Computed values

| Crystal | Space group | System | Theory | Remark | Result | experiment |
|---|---|---|---|---|---|---|
| TaSe5 | No. 63 | - | r2SCAN+D3(BJ) | - | volume per atom 24.7 Å³ per atom | - |
| CuAgHgSiS4 | No. 82 | - | PBEsol | - | computed min. direct gap 0.367 eV | - |
| GeSn6C | No. 38 | - | HSE06 | - | D(E) averaged from about 0.2 eV below to about 0.2 eV above E_F 0.142 states/eV per atom | - |
| Ca3PbSe4 | No. 123 | - | TASK | - | electron effective mass 0.20 m_e | - |
| A15 V3Ga | - | ferromagnetically ordered | PBEsol | - | enthalpy of formation -0.21 eV per atom | - |
| ordered CdSe0.8Te0.2 | No. 160 | -0.5% (11-20) biaxial strain | PBEsol+D3 | doubtful: the gap is so narrow that the bands may be crossed or inverted | computed min. direct gap 0.020 eV | CdSe0.8Te0.2 (alloy, P63mc): band gap 1.56 eV (film, optical absorption) |
| Cu2O | No. 74 | - | r2SCAN | - | cell parameter a 6.621 Å; lattice parameter b 7.476 Å; unit-cell edge length c 3.151 Å; density 6.093 g/cc; ⟨d_NN⟩ 1.862 Å | Cu2O (Pn-3m): density 6.14 g/cm³ (298 K) |
| MgGaF5 | C2/c | -3.6% biaxial strain in the (100) plane | evGW0@r2SCAN | - | computed min. direct gap 10.89 eV | - |